Q: What does LDA give for Ag2NbO6Ta [Amm2]?
A: The mean electron effective mass is 0.85 electron masses.

Task: estimate the PBE result for ClCsI2Pb [Pmmm] (at 3 GPa) (remark: doubtful).
Answer: mean electron effective mass 0.34 electron masses

Task: estimate the rev-vdW-DF2 result for Mo3S6Te2W [Imm2] (remark: doubtful: the gap is so narrow that the bands may be inverted).
Answer: mean electron effective mass 0.55 electron masses

Task: estimate the PBE result for AuKMnS2 [I-4m2] (remark: not the ground state; doubtful: the gap is so narrow that the bands may be inverted).
Answer: mean electron effective mass 0.14 electron masses

Q: What does PW91 give for Ga2O7PSc [Cm]?
A: The mean electron effective mass is 0.47 electron masses.

Q: What does PBEsol give for GaInO3 [R-3] (+2.4% biaxial strain in the (0001) plane, other dimensions held)?
A: The mean electron effective mass is 0.15 electron masses.

Q: What does LAK give for HfS4Ti [I-4m2]?
A: The mean electron effective mass is 0.32 electron masses.

Q: What does PBE give for Ge5N8Si [I-4] (+1.5% biaxial strain in the (001) plane, other dimensions held)?
A: The mean electron effective mass is 0.23 electron masses.

Task: estimate the PBEsol+U result for MgSe2Zn [P3m1].
Answer: mean electron effective mass 0.13 electron masses

Task: estimate the PBE+D3(BJ) result for HgLa4Se8Sr [I-4].
Answer: mean electron effective mass 0.20 electron masses

Q: What does LDA give for AlLa2O6Sc [C2/m]?
A: The mean electron effective mass is 0.89 electron masses.

Task: estimate the PBEsol result for cubic perovskite lead zirconate.
Answer: mean electron effective mass 0.27 electron masses

Q: What does PBEsol give for LiNa3Nb4O12 [C2] (+1.5% biaxial strain in the (001) plane) (remark: doubtful)?
A: The mean electron effective mass is 4.35 electron masses.

Task: estimate the r2SCAN result for Ba3SrTa2O9 [P-3m1] (+0.8% biaxial strain in the (11-20) plane).
Answer: mean electron effective mass 0.72 electron masses

Q: What does PBEsol give for α-cristobalite gallium phosphate?
A: The mean electron effective mass is 0.54 electron masses.

Task: estimate the LDA result for As2Ga5P2Sb [I-4m2].
Answer: mean electron effective mass 0.06 electron masses

Task: estimate the PBEsol result for orthorhombic perovskite barium titanate (+1.5% biaxial strain in the (010) plane).
Answer: mean electron effective mass 0.74 electron masses
In experiments on unstrained BaTiO3 (phase not stated), the electron mass is 10 m_e (smallest effective mass, slightly oxygen-deficient).

Task: estimate the revTPSS result for In2N5Sc3 [I4/mmm].
Answer: mean electron effective mass 0.26 electron masses

Q: What does LDA give for Br3InSn [Pnma]?
A: The mean electron effective mass is 0.30 electron masses.

Task: estimate the PBE+D3(BJ) result for SbScSe2Te [R3m].
Answer: mean electron effective mass 0.55 electron masses

Q: What does PBEsol give for zinc-blende copper(I) chloride?
A: The mean electron effective mass is 0.20 electron masses.
As measured, it has an electron mass of 0.5 m_e (quoted handbook value).

Q: What does TPSS give for Al8As7Sb [Pm] (-2.4% uniaxial strain along [010])?
A: The mean electron effective mass is 0.31 electron masses.

Q: What does PBE give for LuO8ScTa2 [P2] (+2.25% uniaxial strain along [001], other dimensions held) (remark: doubtful)?
A: The mean electron effective mass is 2.48 electron masses.

Task: estimate the PBE+D3(BJ) result for BiSb3Se4Te2 [Pm] (+3% biaxial strain in the (001) plane, other dimensions held).
Answer: mean electron effective mass 0.13 electron masses